C40 VSi2 (P6422): calculated and measured properties

Plasma energy: calculated: r2SCAN 2.79 eV; r2SCAN, from the optical spectrum 2.82 eV | lab: 2.75 eV (optical); 2.7 eV (optical)
Shear modulus: calculated: LDA 164.5 GPa; PBEsol 156 GPa; PET-OMat-S (machine-learned potential) 134.4 GPa; MACE-MPA-0 (machine-learned potential) 148.8 GPa; r2SCAN+rVV10 165 GPa; r2SCAN 163 GPa; PBE 148.4 GPa | lab: 142 GPa; 147.9 GPa (single crystal, Hill average of measured single-crystal elastic constants)
Volume: calculated: LAK 12.64 Å³/atom; revTPSS 12.42 Å³/atom; OFR2 12.47 Å³/atom; SevenNet-l3i5 (machine-learned potential) 12.77 Å³/atom; optPBE-vdW 12.97 Å³/atom; PBE 12.77 Å³/atom; r2SCAN+D4 12.37 Å³/atom; HSE06 12.37 Å³/atom; vdW-DF-cx 12.59 Å³/atom; LDA 12.18 Å³/atom; PBE0 12.34 Å³/atom; r2SCAN 12.49 Å³/atom; PBEsol 12.45 Å³/atom; RPBE 12.99 Å³/atom | lab: 12.82 Å³/atom (diffraction)